{"formula": "ScGaAlN3", "sg": "Imm2, #44", "xc": "SCAN+rVV10", "volume [Å³ per atom]": 10}
{"formula": "wurtzite-stannite MgCu2SiS4", "case": "(001) biaxial strain, ε = +1.5%", "xc": "r2SCAN meta-GGA", "volume [Å³ per atom]": 19, "measured": "unstrained MgCu2SiS4 (Pmn21): volume = 18.83 Å³/atom (293 K, diffraction)"}
{"formula": "Y2C3N6", "sg": "C2/m", "case": "-1.5% biaxial strain in the (001) plane", "xc": "HSE06 hybrid DFT", "volume [Å³ per atom]": 12}
{"formula": "MnFe2In", "sg": "Fm-3m", "xc": "PET-OMat-S (machine-learned potential)", "remark": "not the ground state", "volume [Å³ per atom]": 13}